stumpflite (PtSb), -2% biaxial strain in the (0001) plane by DFT (r2SCAN) => unit-cell parameter a 4.092 angstrom, cell length c 5.654 angstrom, ρ_calc 12.83 g/cm³, mean nearest-neighbor separation 2.753 angstrom, minimum distance from Sb to its nearest neighbors 2.753 angstrom, distance from antimony to the furthest atom in its first coordination sphere 2.753 angstrom; vs measured: unstrained PtSb (NiAs type, P63/mmc): a = 4.14 Å
rhombohedral Ta₃Co₈Al (R3m), at 5 GPa by DFT (PBE) => unit-cell parameter a 4.702 angstrom, cell length c 23.04 angstrom, ρ_calc 11.76 g/cm³, mean nearest-neighbor separation 2.463 angstrom, minimum distance from Co to its nearest neighbors 2.333 angstrom, distance from cobalt to the furthest atom in its first coordination sphere 2.371 angstrom
Ag5InSnSb (Pmm2), -3% biaxial strain in the (001) plane by DFT (PBEsol) => unit-cell parameter a 4.694 angstrom, b lattice parameter 5.996 angstrom, cell length c 5.514 angstrom, ρ_calc 9.572 g/cm³, mean nearest-neighbor separation 2.911 angstrom, minimum distance from Sn to its nearest neighbors 2.930 angstrom
CaCo10Ga3C (Fmm2) by DFT (PBE) => unit-cell parameter a 11.56 angstrom, b lattice parameter 11.58 angstrom, cell length c 11.37 angstrom
hexagonal-diamond Ge (P63/mmc) by DFT (PBE) => unit-cell parameter a 4.064 angstrom, cell length c 6.699 angstrom, ρ_calc 5.035 g/cm³, mean nearest-neighbor separation 2.493 angstrom, minimum distance from Ge to its nearest neighbors 2.493 angstrom, distance from germanium to the furthest atom in its first coordination sphere 2.507 angstrom; vs measured: Ge (P63/mmc): a = 3.986, c = 6.577 Å (nanostructure, synchrotron X-ray diffraction); Ge (fcc, Fd-3m): density 5.32 g/cm³ (293 K)
orthorhombic HfSi₃O₈ (Fmm2) by DFT (PBEsol) => unit-cell parameter a 5.462 angstrom, b lattice parameter 12.96 angstrom, cell length c 13.86 angstrom, ρ_calc 2.646 g/cm³, mean nearest-neighbor separation 1.642 angstrom, minimum distance from Si to its nearest neighbors 1.613 angstrom
monoclinic Na₂In₂GeS₆ (Cc), +2.25% uniaxial strain along [100] by DFT (PBE) => unit-cell parameter a 12.54 angstrom, b lattice parameter 7.931 angstrom, cell length c 12.51 angstrom, ρ_calc 3.049 g/cm³, mean nearest-neighbor separation 2.431 angstrom, minimum distance from Na to its nearest neighbors 2.793 angstrom; vs measured: Na2In2GeS6 (Cc): a = 12.165, b = 7.821, c = 12.236 Å (single crystal, 293 K, single-crystal X-ray diffraction, on the paper's own axes); unstrained Na2In2GeS6 (monoclinic, Cc): density 3.256 g/cm³ (from X-ray cell)
orthorhombic NiZn₃Fe₈O₁₆ (Pmm2) by PBE+U => unit-cell parameter a 6.021 angstrom, b lattice parameter 6.049 angstrom, cell length c 8.536 angstrom